orthorhombic RbAuTe in Pmma | DFT-PBE | average volume per atom 41.7 Å3/atom; vs expt.: volume 36.20 Å³/atom (diffraction)
tetragonal Rb2SnBr5Cl in I4mm | vdW-DF3-opt2 | average volume per atom 32.2 Å3/atom
Hf3Ge2O10 in P1, no spin | DFT-PBE | average volume per atom 12.2 Å3/atom
monoclinic Na2YCuSe3 in P21/m | DFT-HSE06 | average volume per atom 22.9 Å3/atom
Rb2TaSbO6 in Fm-3m | DFT-r2SCAN | average volume per atom 13.0 Å3/atom
cubic Mg3NF3 in Pm-3m | DFT-r2SCAN | average volume per atom 10.6 Å3/atom; vs expt.: volume 10.71 Å³/atom (diffraction)
Cs5Co2O6(O2) in C2/m | r²SCAN+U | average volume per atom 23.1 Å3/atom
CdI2-type TiTe2 | r²SCAN+D4 | average volume per atom 27.7 Å3/atom; vs expt.: volume 26.76 Å³/atom (diffraction)
hexagonal MnTcI6 in P-62m | r²SCAN+U+rVV10 | average volume per atom 36.3 Å3/atom
KCuSe in P4/nmm | DFT-r2SCAN | average volume per atom 22.8 Å3/atom; vs expt.: KCuSe (P63/mmc): volume 24.06 Å³/atom (diffraction)
orthorhombic Sc2Te3 in Fddd | r²SCAN+rVV10 | average volume per atom 29.7 Å3/atom; vs expt.: volume 29.41 Å³/atom (298 K, diffraction)
NaLiY2O4 in Pmma | DFT-r2SCAN | average volume per atom 13.1 Å3/atom
rhombohedral Ba2BiH in R-3m | DFT-r2SCAN | average volume per atom 35.2 Å3/atom
tetragonal SrCaAuIn7 in P4mm | DFT-r2SCAN | average volume per atom 27.0 Å3/atom
monoclinic CrTi2Te4 in C2/m | DFT-r2SCAN | average volume per atom 25.3 Å3/atom
hexagonal BaAgSn in P63/mmc | DFT-r2SCAN | average volume per atom 30.8 Å3/atom
CoI2 in P42/nmc | r²SCAN+rVV10 | average volume per atom 34.5 Å3/atom
rhombohedral SrCaHf2O6 in R3 | PBE0 | average volume per atom 13.4 Å3/atom
GdHg4Cd3 in Im-3m | DFT-r2SCAN | average volume per atom 23.7 Å3/atom
TlPO4 in I-4 | r²SCAN+rVV10 | average volume per atom 14.3 Å3/atom; vs expt.: TlPO4 (Cmcm): volume 12.73 Å³/atom (diffraction)
NaInS2 in R-3m | DFT-PBE | average volume per atom 21.6 Å3/atom; vs expt.: volume 20.76 Å³/atom (diffraction)
hexagonal CeRu3Al2 in P6/mmm | DFT-PBE | average volume per atom 17.3 Å3/atom
rhombohedral BaTl4SnPo4 in R-3m | r²SCAN+rVV10 | average volume per atom 38.4 Å3/atom
monoclinic Ac2CoReO6 in P21/c | DFT-r2SCAN | average volume per atom 13.2 Å3/atom
FeCoRuGe in F-43m | DFT-r2SCAN | average volume per atom 12.5 Å3/atom
LuBiSe3 in Pnma | r²SCAN+rVV10 | average volume per atom 25.7 Å3/atom
tetragonal CsNaS in P4/nmm | HSEsol | average volume per atom 29.2 Å3/atom; vs expt.: volume 30.43 Å³/atom (diffraction)
hexagonal Na3Bi in P63/mmc | DFT-r2SCAN | average volume per atom 30.7 Å3/atom
tetragonal Cs3CoF6 in I4/m | r²SCAN+U | average volume per atom 20.8 Å3/atom
cubic SrHg in Fd-3m | DFT-r2SCAN | average volume per atom 27.8 Å3/atom; vs expt.: SrHg (Pm-3m): volume 30.16 Å³/atom (diffraction)
orthorhombic GdRhPtSi in Cmcm | DFT-r2SCAN | average volume per atom 18.2 Å3/atom
tetragonal BaLaMnH6 in P4/nmm | DFT-PBE | average volume per atom 12.3 Å3/atom